Calculated properties

According to rev-vdW-DF2, calcia in P63mc has a calculated smallest direct gap of 3.098 eV. In experiments on CaO (phase not stated), the smallest direct gap is 6.88 eV (2 K, at X).
According to BLYP, HfSiC2 in P3m1 (+0.5% uniaxial strain parallel to [0001]) has a calculated smallest direct gap of 1.378 eV.
According to DD-PBE0, 1T-hafnium disulphide in P-3m1 (at p = 4 GPa) has a calculated smallest direct gap of 2.255 eV.
According to HSE06, AgInSiS4 in I-4 has a calculated smallest direct gap of 3.125 eV.
According to PBE0, KTlLi4Nb2S8 in Pm has a calculated smallest direct gap of 4.195 eV.
At the HSE06 level, MgSbSe2I in C2/m (-0.8% uniaxial strain parallel to [100]) shows a calculated smallest direct gap of 1.903 eV.
At the evGW0@PBEsol level, Na2HgSe2 (sodium mercury selenide) in I4/mmm ((001) biaxial strain, ε = +0.8%) shows a calculated smallest direct gap of 3.140 eV.
According to HSE06, ZnCd2Se3 in Cc has a calculated smallest direct gap of 1.750 eV. Measurements on ZnCd2Se3 (alloy, P63mc) find a band gap of 1.99 eV (295 K, photoluminescence).
According to r2SCAN, Pb5Se4Te in I4/mmm has a calculated smallest direct gap of 0.560 eV.
According to HSE06, Lu2CrO6 in I-42m (+3% shear strain between [110] and [001]) has a calculated smallest direct gap of 3.838 eV.
At the HSE06 level, Pb4S3Se in P4/mmm shows a calculated smallest direct gap of 0.783 eV.
At the B3PW91 level, Ge5Si in I-4m2 ((001) biaxial strain, ε = +1.6%) (remark: doubtful: the k-mesh, or the interpolation on it, may be too coarse) shows a calculated smallest direct gap of 1.096 eV.